DFT results

[r2SCAN] monoclinic Cu₃AgZn₂Si₂Te₈ (C2), biaxially strained by -0.5% in the (010) plane: length of lattice vector a = 8.475 Å, lattice parameter b = 12.13 Å, unit-cell edge length c = 8.487 Å, crystal density = 5.731 g/cc, mean nearest-neighbour distance = 2.573 Å, minimum first-shell coordination distance d_min of Cu = 2.540 Å
[PBEsol] cubic RuIrCuZn (F-43m) (remark: doubtful: the average over energy may be far from the value at the Fermi level itself, and can even change the other way): electronic DOS in a window of about ±0.2 eV centered on the Fermi energy = 0.919 states/eV per atom
[rev-vdW-DF2] monoclinic C₃IN (P2₁/m), at 3 GPa: V/N = 17.2 Å^3/atom
[r2SCAN+D3(BJ)] triclinic C₂H₇N₃Se₂ (P-1): V/N = 10.4 Å^3/atom
[r2SCAN] monoclinic NiLi₂CuO₄ (P2/m): V/N = 8.6 Å^3/atom
[BEEF-vdW] monoclinic BaNb₃O₈ (P2₁/m) (remark: doubtful: it includes the strain energy of another functional's geometry): formation enthalpy = -2.76 eV/atom
[r2SCAN] La3FeIn (Pm-3m): lowest optical-branch frequency at the BZ center (negative for an imaginary mode) = -86.43 cm-1
[HSE06] NaIn3As2Se2 (P-4m2), on the lattice of CuIn3As2Se2: calculated Eg (direct) = 1.532 eV
[r2SCAN] monoclinic Ag₂Sb₂MnS₆ (C2/m): length of lattice vector a = 6.542 Å, lattice parameter b = 11.25 Å, unit-cell edge length c = 6.721 Å, crystal density = 5.057 g/cc, mean nearest-neighbour distance = 2.598 Å, lattice angle β of the conventional cell = 110.2 deg
[r2SCAN+rVV10] trigonal PtZr₃Se₆Te₂ (P3m1), at 4.5 GPa: electronic DOS in a window of about ±0.4 eV centered on the Fermi energy = 0.235 states/eV per atom
[LMBJ] YScGa2N4 (I-4m2) (remark: doubtful): me* = 0.58 m_e
[PBEsol] rhombohedral Y₂IrPd₃ (R-3m): electronic DOS in a window of about ±0.2 eV centered on the Fermi energy = 0.760 states/eV per atom
[LDA] L10 FePt: net magnetization = 1.54 μB per atom; vs observed: net moment = 1.7 μB/atom
[r2SCAN] monoclinic CaRu₂S₅O (Cm): length of lattice vector a = 6.311 Å, lattice parameter b = 10.62 Å, unit-cell edge length c = 4.485 Å, crystal density = 4.627 g/cc, mean nearest-neighbour distance = 2.149 Å, lattice angle β of the conventional cell = 92.11 deg
[HSE06] monoclinic Sn₆Al₂PN (C2/m): formation enthalpy = 0.37 eV/atom
[LAK] cubic FeTi₂S₄ (F-43m), biaxially strained by +3% in the (111) plane: electronic DOS in a window of about ±0.4 eV centered on the Fermi energy = 0.728 states/eV per atom, spin polarisation near the Fermi level = 33.35 %, largest atomic spin magnetic moment = 3.176 μB
[HSEsol] hexagonal Ti₄InN₂S (P-6m2), (11-20) in-plane biaxial strain of +2.4%, no out-of-plane cell relaxation: electronic DOS in a window of about ±0.2 eV centered on the Fermi energy = 0.398 states/eV per atom, E_strained − E_unstrained = 19.60 meV/atom, half-trace of the in-plane stress tensor (compression negative) = 9.524 GPa
[HSE06] tetragonal Yb₄Bi₂O (I4/mmm): V/N = 25.2 Å^3/atom
[PBEsol] orthorhombic Cu₃BrI₂ (Imm2): bulk modulus B0 = 50 GPa
[MACE-MPA-0 (machine-learned potential)] monoclinic Mg₂LaNbO₆ (C2/m): formation enthalpy = -2.89 eV/atom
[HSE06] trigonal CsHgScF₆ (P312): formation enthalpy = -3.02 eV/atom
[PBEsol] monoclinic CuNiO₂ (C2/m), up-up-down magnetic order: mean nearest-neighbour distance = 1.974 Å
[r2SCAN] Sn4As3P (Pm-3m): formation enthalpy = -0.03 eV/atom
[LDA] trigonal Ti₄S₅Se₂Te (P3m1): electronic DOS in a window of about ±0.4 eV centered on the Fermi energy = 0.639 states/eV per atom
[GW (G0W0@HSE06)] C4H11NO2Se (Pmn21): calculated bandgap energy = 7.71 eV
[rev-vdW-DF2] orthorhombic Pb₃CdSe₄ (Amm2): calculated bandgap energy = 0.41 eV
[BEEF-vdW] monoclinic Rb₂GeCl₄ (C2/m): V/N = 31.8 Å^3/atom
[PET-OMAD-S (machine-learned potential)] monoclinic Al₅P₂AsSb₂ (Cm): V/N = 24.0 Å^3/atom
[HSE03+SOC] rhombohedral MgPd₄O₈ (R-3m), applied [11-20]–[1-100] shear of +2.4% (remark: doubtful): calculated bandgap energy = 0.61 eV
[WC] orthorhombic CrPd₂ (Fmmm): net magnetization = 0.00 μB per atom
[HSE12] hexagonal RbCuSe (P6₃/mmc): calculated Eg (direct) = 1.628 eV, median optical excitation energy = 6.005 eV
[HSE06] 1T-TaSe₂: electronic DOS in a window of about ±0.2 eV centered on the Fermi energy = 0.413 states/eV per atom, Fermi-surface average of vF = 6.581 10⁵ m/s